Computed values

formula, symmetry, case, lab value, method, remark, result
Cu2MgSnS3Se, Cc, -, -, DFT (PBEsol), -, mean atomic volume 19.9 Å³/atom
HfSe8Ti3, C2/m, at a pressure of 2 GPa, -, DFT (PBEsol), -, mean atomic volume 20.9 Å³/atom
SiSn, P3m1, -, -, DFT (PBEsol), -, "calculated direct gap E_g,dir 0.300 eV"
DySe2Tl, R-3m, -, -, DFT (PBEsol), -, mean atomic volume 27.7 Å³/atom
FePd2Al3, P4/mmm, -, -, optB88-vdW, -, density of states within about 0.2 eV of the Fermi energy 0.459 states/eV per atom
CaGa2Se2Te2, Cccm, -, -, DFT (PBEsol), -, wavenumber of the lowest-lying optical phonon at the Brillouin zone centre (negative if imaginary) 36.80 cm-1
BiNb2S6, C2/m, "(001) biaxial strain, ε_∥ = -1.5%, ε_⊥ = 0", -, HSE12s, -, calculated bandgap 0.00 eV
CuNiPt, P3m1, -, -, r2SCAN+rVV10, -, density of states within about 0.2 eV of the Fermi energy 0.778 states/eV per atom; spin polarisation in the vicinity of the Fermi level -49.64 %; maximum local spin moment 1.023 Bohr magnetons
AsFeMn2, F-43m, uniaxially strained by -1% along [111], -, r2SCAN meta-GGA, doubtful, density of states within about 0.2 eV of the Fermi energy 0.434 states/eV per atom; Fermi velocity averaged over the Fermi surface 2.712 10⁵ m/s; spin polarisation in the vicinity of the Fermi level 98.28 %; maximum local spin moment 2.998 Bohr magnetons
Au6Bi3SbSn2, Amm2, uniaxially strained by +0.8% along [001], -, HSE12, -, density of states within about 0.4 eV of the Fermi energy 0.350 states/eV per atom
La6LuSe8, Fm-3m, -, -, PET-OMat-S (machine-learned potential), -, "speed of sound (longitudinal, polycrystalline) 3.975 km s⁻¹; aggregate shear-wave velocity V_S 2.175 km s⁻¹; θ_D^el 233.1 K"
Fe2Ni9Pb, P4/mmm, in the Fe2Ni9Ge lattice, -, HSE06 hybrid DFT, -, net spin moment 1.09 μB per atom
Pt4Cu3, I4/mmm, -, -, DFT (PBEsol), -, "elastic constant C33 253.9 GPa; elastic constant C44 105.1 GPa; ν_H 0.353; speed of sound (longitudinal, polycrystalline) 4.418 km s⁻¹; aggregate shear-wave velocity V_S 2.103 km s⁻¹; θ_D^el 295.9 K"
C12H16Cl4N2O6Pt, P-1, -, "volume 11.36 Å³/atom (173 K, diffraction)", PET-MAD-S 1.6+D3(BJ) (machine-learned potential), -, mean atomic volume 11.0 Å³/atom
Cd2Hg2MgTe5, Imm2, under biaxial strain of +4.5% in the (001) plane, -, HSE06 hybrid DFT, -, a 4.842 Å; lattice constant b 4.842 Å; c-axis lattice parameter 30.61 Å; calculated density 5.962 g/cm³; average distance from each atom to its closest neighbor 2.858 Å; shortest Mg nearest-neighbour distance 2.826 Å
CHfSiTi, Pm, -, -, DFT (PBEsol), -, density of states within about 0.2 eV of the Fermi energy 0.402 states/eV per atom
BrCa2IO4Y2, P4mm, -, -, SevenNet-0 (machine-learned potential), -, formation energy -2.90 eV/atom
rock-salt ScN, Fm-3m, -0.5% biaxial strain in the (001) plane, -, MACE-MPA-0 (machine-learned potential), -, wavenumber of the lowest-lying optical phonon at the Brillouin zone centre (negative if imaginary) 280.8 cm-1
Hg3STe2, P3m1, -, -, PET-OMAD-S (machine-learned potential), -, wavenumber of the lowest-lying optical phonon at the Brillouin zone centre (negative if imaginary) 12.44 cm-1
Cd4S2SeTe, P3m1, -, -, DFT (PBEsol), -, formation energy -0.51 eV/atom
NbMoTe4, P-3m1, -1% biaxial strain in the (0001) plane, -, rev-vdW-DF2, -, mean atomic volume 25.6 Å³/atom
NO3Sr2Ta, Immm, at a pressure of 4 GPa, -, BEEF-vdW, doubtful, m_e* 0.27 m0
Fe3Al2Ga, P-3m1, -, -, DFT (PBEsol), without LO-TO splitting, highest Γ-point phonon frequency 374 cm-1
MgPb2SnTe4, C2/m, -, -, SevenNet-l3i5 (machine-learned potential), -, mean atomic volume 32.7 Å³/atom
Kr, Im-3m, -, -, HSE06+D3, doubtful: two programs disagree under rVV10, mean atomic volume 55.4 Å³/atom
FeGa2MnNi4, P4/mmm, uniaxially strained by +2% along [001], -, AM05, doubtful: the result may owe much to the strain of another method's geometry, density of states within about 0.2 eV of the Fermi energy 0.865 states/eV per atom
FeRe, Pmma, -, -, DFT (PBEsol), -, wavenumber of the lowest-lying optical phonon at the Brillouin zone centre (negative if imaginary) 108.1 cm-1
AsBiS3, R3m, -, -, r2SCAN+D3(BJ), -, "calculated direct gap E_g,dir 0.984 eV"
C10H6Tl2F4N4, C2/m, at 4 GPa, -, rVV10, -, m_e* 1.12 m0
BiMn2Rh3, P-3m1, -, -, AM05, -, density of states within about 0.2 eV of the Fermi energy 0.634 states/eV per atom; spin polarisation in the vicinity of the Fermi level 5.35 %; maximum local spin moment 3.677 Bohr magnetons
Cr3Ni, Pm-3n, +1% biaxial strain in the (001) plane, -, DFT (PBEsol), -, R at 589 nm 71.10 %; index of refraction at 589 nm 3.330; extinction coefficient at 589 nm 5.229; index of refraction at 193 nm 0.966; extinction coefficient at 193 nm 2.252
Mo2N2RuSi, P4mm, -, -, r2SCAN+rVV10, -, density of states within about 0.2 eV of the Fermi energy 0.766 states/eV per atom